Simulation summary

* fluorite-type CoSi2 (Fm-3m): PBE mean atomic volume 12.9 Å³ per atom [observed: volume = 12.87 Å³/atom (diffraction)]
* NbNiAl₂ intermetallic (I4̄m2, no. 119): PBEsol mean atomic volume 14.4 Å³ per atom
* lead calcium titanium oxide PbCaTi₂O₆ (P4/mmm, no. 123): MACE-MPA-0 (machine-learned potential) mean atomic volume 12.1 Å³ per atom
* hafnium tantalum niobium carbide HfTa₂NbC₄ (Cm, no. 8), (001) biaxial strain, ε = -2.25%: LDA mean atomic volume 10.7 Å³ per atom
* CuAu-ordered AlGaAs2 (P-4m2), -3% biaxial strain in the (110) plane: PBEsol mean atomic volume 22.1 Å³ per atom
* Y2GeMoS8 (I-4m2), -3% biaxial strain in the (001) plane: PET-OMat-S (machine-learned potential) mean atomic volume 24.2 Å³ per atom
* calcium scandium vanadium oxide Ca₂ScVO₆ (P2₁/c, no. 14): PBE mean atomic volume 11.9 Å³ per atom
* rock-salt argentous fluoride: PBEsol mean atomic volume 14.5 Å³ per atom [observed: volume = 14.89 Å³/atom (diffraction)]
* RbPb2PBr2 (P-6m2): PBEsol mean atomic volume 31.3 Å³ per atom
* Sn4Ge2Se3Te3 (P2/m), at 4 GPa: r2SCAN mean atomic volume 26.2 Å³ per atom
* silver tin tungsten sulfide Ag₂SnWS₆ (R3, no. 146): MACE-MPA-0 (machine-learned potential) mean atomic volume 21.3 Å³ per atom
* Cu3Al (P4/mmm), -3% uniaxial strain along [001]: PET-OMat-S (machine-learned potential) mean atomic volume 12.4 Å³ per atom
* GaIn₃P₂As₂ (Cm, no. 8), uniaxial strain ∥ [010]: -0.5%: r2SCAN mean atomic volume 25.5 Å³ per atom
* Ag₃Cu₃Sn₂ intermetallic (P6̄m2, no. 187): PBEsol mean atomic volume 16.1 Å³ per atom
* SnSi₂Ge₃ (Cc, no. 9): GFN1-xTB (tight binding) mean atomic volume 24.4 Å³ per atom
* 1T-palladium ditelluride, (0001) biaxial strain, ε = +1%: MACE-MPA-0 (machine-learned potential) mean atomic volume 25.6 Å³ per atom [observed: unstrained PdTe2 (P-3m1): volume = 23.90 Å³/atom (113 K, diffraction)]
* cubic SrTiO3 (Pm-3m), at 10 GPa: rev-vdW-DF2 mean atomic volume 11.5 Å³ per atom [observed: SrTiO3 (Pm-3m) at ambient pressure: volume = 11.91 Å³/atom (diffraction)]
* zirconium tantalum carbide ZrTaC₂ (R3̄m, no. 166): PET-OMAD-S (machine-learned potential) mean atomic volume 11.7 Å³ per atom
* GeSnO4 (Cmmm): r2SCAN mean atomic volume 10.7 Å³ per atom
* Li₃Na₃Cl₄I₂ (P2/m, no. 10), (100) biaxial strain, ε = -3%: PBEsol mean atomic volume 21.5 Å³ per atom
* YN (P63/mmc): r2SCAN mean atomic volume 17.1 Å³ per atom [observed: YN (Fm-3m): volume = 14.50 Å³/atom (diffraction)]
* SnGe3Si8 (P3m1), +2.4% biaxial strain in the (0001) plane: GFN1-xTB (tight binding) mean atomic volume 24.1 Å³ per atom
* Al3PAs2 (P3m1): PET-OMAD-S (machine-learned potential) mean atomic volume 22.0 Å³ per atom
* lutetium chromium oxide Lu₂Cr₂O₇ (I4₁/amd, no. 141): PBE+U mean atomic volume 11.1 Å³ per atom
* CaGa₅ intermetallic (F4̄3m, no. 216): PET-MAD-S 1.6 (machine-learned potential) mean atomic volume 19.7 Å³ per atom
* Ta₂NbWCo₁₂ intermetallic (I4/mmm, no. 139), (001) biaxial strain, ε = +1.6%: PET-OMAD-S (machine-learned potential) mean atomic volume 11.6 Å³ per atom
* ZnCdC₄N₄S₄ (I4̄, no. 82): PBEsol mean atomic volume 20.3 Å³ per atom
* MnFePtCo intermetallic (Pmmm, no. 47), (100) biaxial strain, ε = +0.5%: PBEsol mean atomic volume 12.1 Å³ per atom
* cesium lutetium titanium oxide CsLuTi₂O₆ (Amm2, no. 38), P = 1.5 GPa: MACE-MPA-0+D3(BJ) (machine-learned potential) mean atomic volume 12.4 Å³ per atom
* Pb₂SeTe (Pm, no. 6): PET-MAD-S 1.6 (machine-learned potential) mean atomic volume 32.4 Å³ per atom
* Ga6NP3Sb2 (P3m1): PBE mean atomic volume 22.2 Å³ per atom
* GaAs (P63/mmc): PBEsol mean atomic volume 19.0 Å³ per atom [observed: GaAs (F-43m): volume = 22.59 Å³/atom (diffraction)]